{"formula": "WSSe", "sg": "P3m1", "xc": "vdW-DF3-opt2", "calculated band gap [eV]": 0.76, "experiment": "WSSe (R3m): optical gap = 1.84 eV (film, 1 layer, photoluminescence band centre)"}
{"formula": "monoclinic NbSn₂Se₆", "sg": "C2/m", "xc": "r²SCAN+D3(BJ)", "density [g/cm³]": 5.851, "mean distance to the nearest neighbour [Å]": 2.639, "lattice constant a [Å]": 13.92, "lattice constant b [Å]": 3.700, "lattice constant c [Å]": 9.111, "β of the conventional cell [°]": 103.4}